Calculated properties

Q: What does r²SCAN give for ordered SrZr<sub>0.5</sub>Ti<sub>0.5</sub>O<sub>3</sub> [I4/m]?
A: The unit-cell parameter a is 5.642 Å, the c-axis lattice parameter is 8.104 Å, the density is 5.281 g cm⁻³, the avg. NN distance r<sub>NN</sub> is 2.107 Å, the shortest center-to-vertex distance in the Ti coordination polyhedron is 1.964 Å and the maximum first-shell bond length around titanium is 1.968 Å.

Q: What does rev-vdW-DF2 give for Mo4SSeTe6 [Pm] (+0.75% uniaxial strain along [010])?
A: The unit-cell parameter a is 5.967 Å, the cell parameter along the b axis is 3.483 Å, the c-axis lattice parameter is 13.85 Å, the density is 7.274 g cm⁻³, the avg. NN distance r<sub>NN</sub> is 2.606 Å and the shortest center-to-vertex distance in the S coordination polyhedron is 2.414 Å.

Task: estimate the optB88-vdW result for Pt5HgP [P4/mmm] (+2.4% biaxial strain in the (001) plane).
Answer: density of states N(E) averaged over approximately E<sub>F</sub> ± 0.2 eV 0.581 states/eV per atom

Q: What does optB88-vdW give for YNbCS [R3m] (remark: doubtful: it includes the strain energy of another functional's geometry)?
A: The formation enthalpy is -1.2 eV per atom.

Task: estimate the GGA-PBEsol result for In2GaAlN4 [Pc] (+0.8% biaxial strain in the (001) plane).
Answer: mean atomic volume 13 A^3/atom

Q: What does GGA-PBE give for a sheet of ordered W<sub>0.5</sub>Mo<sub>0.5</sub>S<sub>2</sub> (in-plane ε<sub>xx</sub> = ε<sub>yy</sub> = +1%)?
A: The energy relative to the unstrained structure is 2.613 meV per atom and the average in-plane stress (tensile positive) is 1.605 N/m.

Q: What does DFT-LDA give for Ru<sub>2</sub>Co<sub>2</sub>Cu<sub>3</sub>Al<sub>7</sub> [P4mm] (at 12 GPa)?
A: The net spin moment is 0.0 μB per atom.

Task: estimate the r²SCAN result for a sheet of BeSiCSe (remark: doubtful).
Answer: EA 4.1 eV

Q: What does DFT-LDA give for ordered Hf<sub>0.5</sub>Ti<sub>0.5</sub>SiO<sub>4</sub> [I-4m2] (-1.2% (001) biaxial strain)?
A: The calculated minimum vertical band gap is 2.638 eV.

Task: estimate the GGA-PBEsol result for cubic perovskite caesium calcium fluoride [Pm-3m].
Answer: Hill shear modulus 29.32 GPa, E<sub>Hill</sub> 74.43 GPa, elastic modulus C<sub>11</sub> 108.2 GPa, elastic modulus C<sub>12</sub> 26.57 GPa and elastic modulus C<sub>44</sub> 23.45 GPa
When it is measured, the shear modulus is 30.6 GPa (Voigt average of measured elastic constants), the C11 is 102 GPa, the C12 is 25.3 GPa and the C44 is 25.5 GPa.

Task: estimate the r²SCAN result for Nb<sub>3</sub>W<sub>3</sub>Al<sub>2</sub> [R32].
Answer: density of states N(E) averaged over approximately E<sub>F</sub> ± 0.2 eV 0.893 states/eV per atom

Q: What does GW (G0W0@PBE) give for ZrPdS<sub>4</sub> [P2/m]?
A: The calculated band-gap energy is 0.7 eV.

Task: estimate the PET-OMAD-S (machine-learned potential) result for ordered CdS<sub>0.5</sub>Se<sub>0.5</sub> [R3m] ((0001) plane strained biaxially by +3%, remaining dimensions unchanged).
Answer: energy relative to the unstrained structure 17.51 meV per atom and mean in-plane stress (negative in compression) 3.334 GPa

Q: What does GFN1-xTB (tight binding) give for ordered W<sub>0.5</sub>Mo<sub>0.5</sub>Se<sub>2</sub> [P-3m1] (uniaxially strained by -1.5% along [11-20])?
A: The calculated band-gap energy is 1.0 eV.
Measurements on W0.5Mo0.5Se2 (monolayer, P63/mmc) find an optical gap of 1.57 eV (monolayer, 300 K, photoluminescence).

Task: estimate the GGA-PBEsol result for ordered In<sub>0.25</sub>Ga<sub>0.75</sub>N [P3m1].
Answer: electron effective mass m* 0.11 m_e

Q: What does PET-OMat-S (machine-learned potential) give for RuCoPtSi<sub>6</sub> [P3m1] (remark: without LO-TO splitting)?
A: The maximum zone-center phonon frequency (no LO-TO splitting) is 362 cm^-1.